Simulation summary

When cubic perovskite CaSnO3 (Pm-3m) is calculated with GW (G0W0@LDA), the calculated energy band gap is 3.57 eV. Experiment gives CaSnO3 (Pnma) an optical gap of 4.44 eV (at an unstated temperature).

When MoHfTi₂Si₄ (#25) (P = 6 GPa) is calculated with DFT (PBEsol), the calculated energy band gap is 0.00 eV.

We ran GW (G0W0@PBE) on Cs2TaNbO6 (Fm-3m) and found that its calculated energy band gap is 2.27 eV.

When WV (#141) is calculated with DFT (PBEsol), the calculated energy band gap is 0.00 eV.